DFT results

Task: estimate the PBEsol result for NaBa2O6At (space group Fm-3m, No. 225) ([001] axis strained uniaxially by -1.2%).
Answer: cell volume per atom 15.0 Å3/atom

Q: What does PET-MAD-S 1.6+D3(BJ) (machine-learned potential) give for SnZnS2 (space group P3m1)?
A: The GH is 19.38 GPa, the Hill Young's modulus EH is 48.65 GPa, the stiffness matrix element C11 is 88.61 GPa, the stiffness matrix element C12 is 36.47 GPa, the stiffness matrix element C13 is 11.63 GPa and the stiffness matrix element C33 is 38.03 GPa.

Q: What does r2SCAN give for PtAlIn (space group P4/nmm, No. 129)?
A: The cell volume per atom is 19.4 Å3/atom.

Task: estimate the r2SCAN result for HfWO4 (space group I41md, No. 109).
Answer: lattice constant a 6.833 angstrom and lattice parameter c 6.091 angstrom

Q: What does BEEF-vdW give for PbHg3Te4 (space group P-43m, No. 215)?
A: The GH is 3.45 GPa, the Hill Young's modulus EH is 9.92 GPa, the stiffness matrix element C11 is 32.10 GPa, the stiffness matrix element C12 is 23.70 GPa and the stiffness matrix element C44 is 3.02 GPa.

Task: estimate the r2SCAN+D3(BJ) result for CCl3F3Si (space group C2/m, No. 12) (at 2 GPa).
Answer: cell volume per atom 17.9 Å3/atom
In experiments on CCl3F3Si (C2/m) at ambient pressure, the volume is 21.24 Å³/atom (diffraction).

Q: What does rVV10 give for C3H12AlN (space group R3m, No. 160) (remark: doubtful)?
A: The cell volume per atom is 9.2 Å3/atom.

Task: estimate the PBEsol result for Ca3V2O7 (space group I4/mmm, No. 139) (same cell size and shape as Sr3V2O7).
Answer: magnetic moment 0.01 Bohr magnetons per atom

Task: estimate the PBEsol result for Ba3EuTi4O10 (space group I4/mmm, No. 139).
Answer: density of states within about 0.4 eV of the Fermi energy 0.683 states/eV per atom, spin polarisation in the vicinity of the Fermi level 46.09 %, GH 75.00 GPa, Hill Young's modulus EH 189.8 GPa, stiffness matrix element C11 304.9 GPa and stiffness matrix element C12 108.2 GPa

Q: What does SevenNet-l3i5 (machine-learned potential) give for PdNi2Cu2In (space group P3m1, No. 156) (remark: without LO-TO splitting)?
A: The maximum zone-center phonon frequency (no LO-TO splitting) is 224 cm⁻¹.

Task: estimate the HSE06 result for SrFeAl2 (space group Cmcm) (remark: not the ground state).
Answer: calculated bandgap energy 0.00 eV

Task: estimate the r2SCAN result for AgCuIn2Te4 (space group I-42m, No. 121).
Answer: strong-absorption edge at α = 10 × 10⁴ cm⁻¹ 1.427 eV, reflectance at 589 nm 29.48 %, n at 589 nm 3.059, k at 589 nm 0.935, n at 193 nm 1.499 and k at 193 nm 2.103

Q: What does r2SCAN give for CoPtNi (space group P3m1, No. 156)?
A: The magnetic moment is 0.97 Bohr magnetons per atom.

Task: estimate the PBEsol result for Y2ZrO2 (space group I4/mmm, No. 139) (same cell size and shape as La2ZrO2).
Answer: avg. NN distance rNN 2.573 angstrom and average of the 4 shortest interatomic distances from the Y site 2.236 angstrom

Task: estimate the r2SCAN+rVV10 result for C4H8N10O8 (space group P-1) (-1.6% biaxial strain in the (010) plane).
Answer: cell volume per atom 9.1 Å3/atom
Measurements on unstrained C4H8N10O8 (P-1) find a volume of 9.79 Å³/atom (296 K, diffraction).

Task: estimate the LDA result for beta-Ga2O3 (space group C2/m).
Answer: calculated direct band gap 2.267 eV
Experimentally, it has a smallest direct gap of 4.9 eV (β, ARPES).

Q: What does r2SCAN give for tongbaite (Cr3C2)?
A: The cell volume per atom is 8.6 Å3/atom.
Measurements on Cr3C2 (Pnma) find a volume of 8.98 Å³/atom (diffraction).

Q: What does rev-vdW-DF2 give for KH2I (space group P21/m, No. 11)?
A: The ΔHf is -0.84 eV per atom.

Q: What does HSE06 give for SrCaPd2CuGe3 (space group P1) (+2% uniaxial strain along [001], other dimensions held)?
A: The density of states within about 0.4 eV of the Fermi energy is 0.415 states/eV per atom, the strain energy Es is 3.132 meV/atom and the uniaxial stress (tension positive) is 2.305 GPa.

Task: estimate the MS1 result for CoPt2In3 (space group P-3m1, No. 164).
Answer: magnetic moment 0.30 Bohr magnetons per atom

Task: estimate the PBEsol result for VIr4Fe3 (space group I4/mmm, No. 139) (remark: not the ground state; doubtful: it relaxed to a cell whose proportions differ from the given one's by over 8%).
Answer: density of states within about 0.2 eV of the Fermi energy 1.019 states/eV per atom, spin polarisation in the vicinity of the Fermi level -0.37 %, GH 167.7 GPa, Hill Young's modulus EH 414.7 GPa, stiffness matrix element C11 405.3 GPa and stiffness matrix element C12 171.6 GPa

Task: estimate the r2SCAN result for stannite Cu2CdGeTe4.
Answer: lattice constant a 6.184 angstrom, lattice parameter c 12.00 angstrom, calculated density 5.953 g/cm3 and avg. NN distance rNN 2.614 angstrom
Experiment gives it a = 6.127 Å (tetragonal, X-ray diffraction) and a density of 6.12 g/cm³ (stannite, 300 K, X-ray).

Q: What does HSE06 give for In2GaBSb4 (space group I-42m, No. 121)?
A: The cell volume per atom is 28.5 Å3/atom.

Task: estimate the evGW@r2SCAN result for KScIn2Br6 (space group R3) (at 3 GPa).
Answer: calculated bandgap energy 4.99 eV

Task: estimate the SCAN result for SrPdMnGe2 (space group I-4m2, No. 119).
Answer: density of states within about 0.2 eV of the Fermi energy 0.377 states/eV per atom, spin polarisation in the vicinity of the Fermi level 31.28 % and largest atomic spin magnetic moment 3.599 Bohr magnetons

Q: What does HSE12 give for ZrCuSiP (space group P4/nmm, No. 129)?
A: The calculated bandgap energy is 0.00 eV.

Q: What does PET-MAD-S 1.6 (machine-learned potential) give for Hf2NbB6 (space group P6/mmm, No. 191)?
A: The stiffness matrix element C44 is 223.0 GPa, the Poisson's ratio (Voigt–Reuss–Hill average) is 0.146, the longitudinal sound velocity vl (polycrystalline) is 6.938 km/s, the transverse sound velocity vt of the polycrystalline aggregate is 4.468 km/s and the Debye temperature from elastic constants is 685.6 K.

Task: estimate the r2SCAN+rVV10 result for TiSnS2Se2 (space group C2/m, No. 12) (+0.8% (100) biaxial strain).
Answer: lattice constant a 13.46 angstrom, lattice parameter b 3.616 angstrom, lattice parameter c 6.425 angstrom, calculated density 4.684 g/cm3, avg. NN distance rNN 2.519 angstrom and distance from titanium to the closest atom in its first coordination shell 2.468 angstrom

Q: What does PBEsol give for Lu4SbSe3 (space group I4/mmm, No. 139)?
A: The density of states within about 0.2 eV of the Fermi energy is 0.430 states/eV per atom, the GH is 37.14 GPa, the Hill Young's modulus EH is 97.26 GPa, the stiffness matrix element C11 is 212.6 GPa, the stiffness matrix element C12 is 19.95 GPa and the stiffness matrix element C13 is 20.04 GPa.

Task: estimate the HISS result for ZrCoSi (space group Pnma) (-1.5% biaxial strain in the (100) plane).
Answer: density of states within about 0.4 eV of the Fermi energy 0.429 states/eV per atom, strain energy Es 8.133 meV/atom and mean biaxial stress (tension positive) -6.168 GPa

Task: estimate the vdW-DF-cx result for TiFe4Ir (space group F-43m, No. 216) ([001] axis strained uniaxially by -2.4%).
Answer: magnetic moment 1.09 Bohr magnetons per atom

Task: estimate the HSE06 result for AgBa2Fe2N3 (space group Cc, No. 9).
Answer: magnetic moment 0.00 Bohr magnetons per atom